## As$_{2}$S$_{3}$ (C2/m, #12)
rev-vdW-DF2 results
mean atomic volume: 21.3 Å³ per atom
experimental value: As2S3 (P21/c): volume 23.14 Å³/atom (diffraction)

## MnSi$_{2}$ (101) surface (I4/mcm, #140), d$_{slab}$ = 9.0 Å
PW91 results
remark: doubtful
average DOS within approximately ±0.2 eV of the Fermi level: 0.796 states/eV per atom